DFT results

- LaNbO4 in I41/a: PBEsol V/N 13.8 Å^3/atom [experimental value: LaNbO4 (C2/c): volume = 13.95 Å³/atom (diffraction)]
- Ba2ZrPbO6 in P4/mmm: PBEsol V/N 15.1 Å^3/atom
- FePt in R-3m: PBEsol V/N 13.5 Å^3/atom [experimental value: FePt (P4/mmm): volume = 13.70 Å³/atom (diffraction)]
- PbGe3Te4 in Cm: PBEsol V/N 27.7 Å^3/atom
- TaW2N3 in R32: MACE-MPA-0 (machine-learned potential) V/N 10.2 Å^3/atom
- PbLa2O4 in Cmcm: MACE-MPA-0 (machine-learned potential) V/N 18.2 Å^3/atom
- B1 PbSe: PET-MAD-S 1.6 (machine-learned potential) V/N 29.6 Å^3/atom [experimental value: volume = 28.45 Å³/atom (120 K, diffraction)]
- Ti2C in R-3m: PET-MAD-S 1.6 (machine-learned potential) V/N 13.3 Å^3/atom
- MnP-type NiSi in Pnma: SevenNet-0 (machine-learned potential) V/N 12.2 Å^3/atom [experimental value: volume = 12.15 Å³/atom (diffraction)]
- polar orthorhombic HfO2 in Pca2_1: PET-MAD-S 1.6 (machine-learned potential) V/N 11.1 Å^3/atom [experimental value: HfO2 (P21/c): volume = 11.53 Å³/atom (diffraction)]
- Si3GeSn2 in P3m1: SevenNet-0 (machine-learned potential) V/N 25.6 Å^3/atom
- cubic Ag2O in Pn-3m: PBEsol V/N 17.5 Å^3/atom [experimental value: volume = 17.98 Å³/atom (diffraction)]